First-principles data

Within PET-MAD-S 1.6 (machine-learned potential), NaInO2 (R-3m) is found to have a volume of 15.1 Å³ per atom.

CsK2Bi (Fm-3m) was studied in DFT (PBEsol), where its volume equals 41.2 Å³ per atom.

yttrium hexaboride (YB6) (Pm-3m) (biaxial ε∥ = +3%, (001) plane) was studied in r2SCAN meta-GGA, where its volume equals 10.3 Å³ per atom.

AgRu3 (I4/mmm) was studied in PET-OMat-S (machine-learned potential), where its volume equals 14.6 Å³ per atom.

BeZnS2 (P3m1) was studied in DFT-LDA, where its volume equals 16.2 Å³ per atom.

Experimentally, CuAl2 (I4/mcm) has a volume of 14.96 Å³/atom (diffraction). Within DFT (PBEsol), copper dialuminide (CuAl2) (P4/mmm) is found to have a volume of 15.8 Å³ per atom.

In the lab, YS (Fm-3m) shows a volume of 20.65 Å³/atom (diffraction). B1 yttrium monosulphide was studied in r2SCAN meta-GGA, where its volume equals 21.1 Å³ per atom.

Rh3Ni (P-6m2) was studied in PET-OMAD-S (machine-learned potential), where its volume equals 12.8 Å³ per atom.

GaBNAs (P-6m2) (biaxial ε∥ = -0.5%, (0001) plane) was studied in DFT-LDA, where its volume equals 15.2 Å³ per atom.

Within DFT (PBEsol), Ga2CS (P63/mmc) is found to have a volume of 13.0 Å³ per atom.

Within r2SCAN meta-GGA, MoVC2 (P-3m1) is found to have a volume of 9.9 Å³ per atom.

Within DFT (PBEsol), HfTaCu2 (P-6m2) is found to have a volume of 15.7 Å³ per atom.

Within DFT (PBEsol), AuZn2 (Fm-3m) is found to have a volume of 17.9 Å³ per atom.

L12 Ni3Ge was studied in DFT (PBEsol), where its volume equals 11.0 Å³ per atom.

Within DFT (PBEsol), K2PtBr4 (P4/mmm) is found to have a volume of 33.2 Å³ per atom.

Experiment gives ZnSiO3 (C2/c) a volume of 11.05 Å³/atom (diffraction). ZnSiO3 (R-3c) was studied in MACE-MPA-0 (machine-learned potential), where its volume equals 11.2 Å³ per atom.